First-principles data

| Formula | Space group | Functional | Volume [Å3/atom] | experimental value |
|---|---|---|---|---|
| Pb4Al2O7 | P-3m1 | r2SCAN | 16 | - |
| TiHgO3 | R3c, No. 161 | r2SCAN+D4 | 11 | - |
| ZrThY | I4mm, No. 107 | r2SCAN | 29 | - |
| zircon-type VLuO4 | I41/amd, No. 141 | r2SCAN+rVV10 | 13 | volume 12.80 Å³/atom (298 K, diffraction) |
| Ga4SiS4 | Pa-3, No. 205 | r2SCAN+rVV10 | 21 | - |
| SrZnO2 | Cmcm | r2SCAN | 16 | SrZnO2 (Pnma): volume 13.90 Å³/atom (diffraction) |
| CaH2F4 | Fddd, No. 70 | r2SCAN | 11 | - |
| MgH3SCl3 | R3m | r2SCAN | 16 | - |